DFT results

Cs2FeBrF6 (I4/mmm) (spins alternating (110) planes) was studied in r2SCAN meta-GGA, where its largest spin moment on one atom equals 4.217 μB and its energy relative to the ferromagnetic start equals 0.02 meV per Fe atom.

Within HSE06 hybrid DFT, MoNbO<sub>8</sub>Ti<sub>2</sub> (C222) (biaxial ε<sub>∥</sub> = -4.5%, (001) plane) is found to have a largest spin moment on one atom of 2.377 μB.

Sr2CoB2O6 (C2/m) (-1.5% biaxial strain in the (001) plane) was studied in DFT (PBEsol), where its largest spin moment on one atom equals 2.580 μB, its energy relative to the unstrained cell equals 4.649 meV/atom and its mean in-plane stress, positive in tension equals -4.375 GPa.

Within rev-vdW-DF2+SOC, Ca2MnI6 (P-31m) (at 2 GPa) is found to have a largest spin moment on one atom of 4.313 μB and a largest orbital moment on one atom, in size of 0.028 μB.

MnTiO3 (Pnma) was studied in HSE06 hybrid DFT (remark: not the ground state), where its largest spin moment on one atom equals 4.571 μB. As measured, MnTiO3 (I, R-3) has an ordered moment of 4.55 μB (for Mn, neutron diffraction).

η-Mn3N2 (I4/mmm) (spins alternating (110) planes) was studied in HSE06 hybrid DFT, where its largest spin moment on one atom equals 3.987 μB. Measurements on Mn3N2 (I4/mmm) find an ordered moment of 3.4 μB (for Mn, 11 K, neutron powder diffraction).

FeLa<sub>2</sub>LiO<sub>6</sub> (R-3) (biaxial ε<sub>∥</sub> = -2%, (11-20) plane) was studied in DFT (PBEsol) (remark: not the ground state), where its largest spin moment on one atom equals 2.206 μB, its energy relative to the unstrained cell equals 7.024 meV/atom and its mean in-plane stress, positive in tension equals -5.420 GPa.

CuMnNaSe<sub>2</sub> (Cm) (biaxial ε<sub>∥</sub> = -1.6%, (001) plane) was studied in DFT (PBEsol), where its largest spin moment on one atom equals 3.777 μB, its energy relative to the unstrained cell equals 3.302 meV/atom and its mean in-plane stress, positive in tension equals -1.627 GPa.

Within HSE12, V4CdO10 (Amm2) (+0.75% uniaxial strain along [001]) is found to have a largest spin moment on one atom of 0.786 μB.

Within sX-LDA, gadolinium oxide chloride (GdOCl) (P4/nmm) is found to have a largest spin moment on one atom of 6.870 μB.

Within HSE06 hybrid DFT, Cu<sub>2</sub>MnS<sub>3</sub>SeSi (Cm) (in the unit cell of Cu<sub>2</sub>CdSiS<sub>3</sub>Se) is found to have a largest spin moment on one atom of 4.493 μB.

Cs4IrS4 (C2/m) (+3% uniaxial strain along [100], other dimensions held) was studied in r²SCAN+D3(BJ) (remark: not the ground state), where its largest spin moment on one atom equals 1.381 μB, its energy relative to the unstrained cell equals 3.286 meV/atom and its uniaxial stress, positive in tension equals 0.970 GPa.